DFT results

PET-OMAD-S (machine-learned potential) run on Mg7S2Se2Te3 [R3m, no. 160], (11-20) in-plane biaxial strain of -1.5% finished: volume = 27.5 Å³/atom
r2SCAN+rVV10 run on GaSbSe [Cm, no. 8], 2 GPa finished: volume = 27.4 Å³/atom
PBEsol run on Ti2TlN [R3m, no. 160] finished: volume = 14.4 Å³/atom
PET-OMat-S (machine-learned potential) run on Ba4NiAgO8 [Cmmm, no. 65], uniaxial strain ε = -2% along [100] finished: volume = 16.0 Å³/atom
SevenNet-0 (machine-learned potential) run on VMn3Se6 [R-3, no. 148], (0001) in-plane biaxial strain of +1.6% finished: volume = 21.2 Å³/atom
BEEF-vdW run on Sr2OPo [P4/nmm, no. 129] finished: volume = 29.5 Å³/atom
MACE-MPA-0 (machine-learned potential) run on Ag2NiCu2Al5 [Cm, no. 8] finished: volume = 15.3 Å³/atom
PET-OMat-S (machine-learned potential) run on V3WGe8 [Immm, no. 71] finished: volume = 15.1 Å³/atom
SevenNet-l3i5 (machine-learned potential) run on Mg2Al [P2_1/m, no. 11] finished: volume = 20.9 Å³/atom
r2SCAN run on Fe2NiPtGe8 [Immm, no. 71] finished: volume = 17.8 Å³/atom
GFN1-xTB (tight binding) run on Pb5SnSe6 [P-3m1, no. 164], (11-20) in-plane biaxial strain of +3% finished: volume = 26.2 Å³/atom
r2SCAN+D3(BJ) run on magnesium germanium nitride [R-3m, no. 166] finished: volume = 9.3 Å³/atom
WC run on B1 cadmium(II) sulfide finished: volume = 19.7 Å³/atom; vs measured: CdS (F-43m): volume 24.81 Å³/atom (diffraction)
r2SCAN run on VMnIr2 [P4/mmm] (remark: doubtful) finished: volume = 13.7 Å³/atom
r2SCAN+SOC run on CsTlTcFCl5 [Imm2] finished: volume = 27.3 Å³/atom
PBEsol run on VTl2F4 [I4/mmm], -1% biaxial strain in the (110) plane finished: volume = 16.5 Å³/atom